Simulation summary

Formula & Symmetry & Functional & Remark & Cell volume per atom [Å³ per atom] & lab value \\
\hline
CoNbS$_4$ & #187 & PBE+D3(BJ) & - & 17.1 & - \\
Ga$_4$PSb$_3$ & #25 & PET-OMAD-S (machine-learned potential) & - & 26.1 & - \\
LiFeAs$_2$O$_7$ & #5 & MACE-MPA-0 (machine-learned potential) & - & 12.3 & - \\
ScTaC2 & Imma & DFT (PBEsol) & - & 11.4 & - \\
GeSiCSn & #156 & DFT (PBE) & - & 19.0 & - \\
InGaSb$_2$ & #156 & DFT (PBEsol) & - & 31.6 & - \\
Sn$_4$SSe$_3$ & #6 & DFT (LDA) & - & 24.6 & - \\
Ca2RhO4 & Cmce & DFT (LDA) & doubtful & 11.8 & - \\
SiO$_2$ (silica) & #181 & DFT (r2SCAN) & - & 13.6 & volume = 13.23 Å³/atom (diffraction) \\
Li$_5$TaO$_5$ & #12 & MACE-MPA-0 (machine-learned potential) & - & 10.1 & - \\
Sr$_2$HfTiO$_6$ & #123 & DFT (r2SCAN) & - & 13.0 & - \\
fluorite-type PtGa$_2$ & #225 & DFT (PBEsol) & - & 17.4 & volume = 17.21 Å³/atom (diffraction) \\